Calculations on AlB5N6 (R32) (+1.6% uniaxial strain along [11-20], other dimensions held) with GFN1-xTB (tight binding) yield a computed smallest direct gap of 2.191 eV.
With PBEsol, we obtain for In3GaP4 (indium gallium phosphide) (P-43m) (ε_[111] = -2%, uniaxial) a lattice constant a of 5.747 Å, a density of 4.710 g/cm³, a mean distance to the nearest neighbour of 2.428 Å, a shortest distance from Ga to its first shell of neighbours of 2.362 Å, a longest distance from Ga to its first shell of neighbours of 2.383 Å and a mean transverse strain of 0.469 %.
With PBEsol, we obtain for W2ZrN3 (Immm) a density of states within about 0.4 eV of the Fermi level of 0.522 states/eV per atom.
Calculations on ZnSiN2 (P3m1) with LDA (remark: doubtful) yield a static dielectric constant of 10.1.
Calculations on β-InSe with PBE+D3(BJ) yield a bulk modulus of 26 GPa. Experiment gives InSe (3-layer polytype, R3m) a bulk modulus of 35 GPa (ultrasonic measurement).
Calculations on a two-dimensional structure of HfSeTe with HSE06 (remark: doubtful) yield an electron affinity of 5.01 eV.
Calculations on Cd3ZnTe2Se2 (Cmm2) (+1% biaxial strain in the (010) plane, other dimensions held) with PBEsol yield a computed smallest direct gap of 0.300 eV.
With WC, we obtain for intermetallic Pt2AuAg (C2/m) ([100]–[010] shear strain: +1.12%) a density of states within about 0.2 eV of the Fermi level of 0.478 states/eV per atom.
Calculations on Sc2InGaN4 (scandium indium gallium nitride) (Pmmm) with PBE yield a density of 5.939 g/cm³ and a mean distance to the nearest neighbour of 2.210 Å.
With rev-vdW-DF2, we obtain for 4H-SiC (P63mc) (P63mc configuration 1 prior to optimization) a longitudinal speed of sound in a polycrystal of 12.08 km/s, a transverse speed of sound in a polycrystal of 7.662 km/s and an elastic Debye temperature of 1148 K. When it is measured, the longitudinal speed of sound is 13.5 km/s (4H) and the Debye temperature is 1300 K (4H, 300 K). When SiC (phase not stated) is measured, the transverse speed of sound is 7485 m/s (ceramic).
With PBEsol, we obtain for a two-dimensional structure of Ge2SSe (uniaxially strained by +1% along a shortest lattice vector) (remark: without LO-TO splitting) a highest zone-center phonon of 314 cm-1.
With r2SCAN, we obtain for HfTiS4 (P21/m) a volume of 19.0 Å³/atom.